Computed values

Crystal, Space group, experiment, Theory, Remark, Result
SeS, C2, -, r2SCAN+rVV10, -, net magnetization 0.0 μB per atom
double perovskite Ca2MnReO6, "P2_1/c, #14", -, r²SCAN, -, D_calc 5.93 g cm⁻³; cohesive energy 5.71 eV atom⁻¹
Pb3GeO5, P1, -, r2SCAN+rVV10, -, D_calc 8.58 g cm⁻³; energy relative to competing phases -7 meV/atom; cohesive energy 4.58 eV atom⁻¹
SrMo2O4, "P2/c, #13", -, r2SCAN+U, -, formation energy from the elements -2.3 eV atom⁻¹
HfIrGe, P31m, "HfIrGe (Pnma): band gap = 0 eV (a metal, no gap)", r²SCAN, -, calculated Eg 0.0 eV
Ir4PbB4, P42/n, -, GGA-PBE, -, bulk modulus B0 219 GPa
ScCu2Al, Fm-3m, -, r²SCAN, -, net magnetization 0.0 μB per atom
orthorhombic GeS, Pnma, volume = 20.54 Å³/atom (diffraction), r2SCAN+D4, -, mean atomic volume 21 A^3/atom
barium hexafluorophosphate, "P-1, #2", -, DD-r2SCANH with spin-orbit coupling, -, minimum direct energy gap less the fundamental gap with the dielectric-dependent hybrid DD-r²SCANH 0.00 eV
Zr2Cr3Si3H, "P4/nmm, #129", -, r²SCAN, -, D_calc 5.51 g cm⁻³; cohesive energy 4.74 eV atom⁻¹; DOS at EF 0.33 per eV per atom
Cr2W2N5, I4/mmm, -, r²SCAN, -, mean atomic volume 10 A^3/atom
L21 HfMnRh2, -, -, "r2SCAN, harmonic", -, "lowest optical phonon frequency ω_opt(Γ) in r2SCAN (< 0 if imaginary) 163 cm-1; r2SCAN frequency of the highest-lying Γ phonon before the LO-TO correction 210 cm-1; r2SCAN frequency of the softest cell-doubling mode (imaginary shown as negative) 93 cm-1; frequency of the leading phonon instability in r²SCAN (negative, 0 if no mode is unstable) 0 cm-1; highest r2SCAN phonon frequency 234 cm-1; mode-averaged phonon frequency ω_avg from the r2SCAN meta-GGA 159 cm-1"
La3Rh9Ga2Ge4, "P-62m, #189", -, r²SCAN, -, calculated Eg 0.0 eV
CdCrO3(SO4), "P-1, #2", -, r²SCAN, -, mean atomic volume 17 A^3/atom
PuMnH8, "P-4n2, #118", -, r²SCAN, -, energy relative to competing phases 78 meV/atom
SrFe(SO4)2, "P-1, #2", -, r2SCAN+U, the magnetic order is undecided, largest site-resolved magnetic moment 3.48 μB; volume magnetization μ0M 0.00 T; magnetic energy difference ΔE = E_other − EFM (lowest-energy other order) 0.0 meV per magnetic atom
(Cl2O2)(BrCl)2, "C2, #5", -, r2SCAN+D3, -, formation energy from the elements 0.1 eV atom⁻¹
lithium orthovanadate, "Cmcm, #63", -, r2SCAN+U, -, net magnetization 0.0 μB per atom
shandite Ni3Pb2S2, -, -, r2SCAN+rVV10, -, formation energy from the elements -0.4 eV atom⁻¹
KCr3S5, "C2/m, #12", -, r²SCAN, -, calculated smallest direct gap 0.46 eV
K2Sn2O3, "I2_13, #199", -, r²SCAN, -, formation energy from the elements -1.6 eV atom⁻¹
SmBiPo, "P4/nmm, #129", -, r2SCAN+rVV10, -, mean atomic volume 33 A^3/atom
Na4Si5N8, "C2, #5", -, HSE06, -, net magnetization 0.0 μB per atom
Li2ErBiTe4, R-3m, -, "PBEsol, harmonic", -, "lowest Γ-point optical phonon frequency (PBEsol, negative if imaginary) 28 cm-1; PBEsol maximum zone-center phonon frequency without the nonanalytic term 266 cm-1; lowest cell-doubling zone-boundary phonon frequency from PBEsol (imaginary frequencies given as negative) 19 cm-1; most negative phonon frequency (PBEsol, 0 if no imaginary modes) 0 cm-1; upper edge of the PBEsol phonon spectrum 266 cm-1; average phonon frequency (PBEsol) 113 cm-1"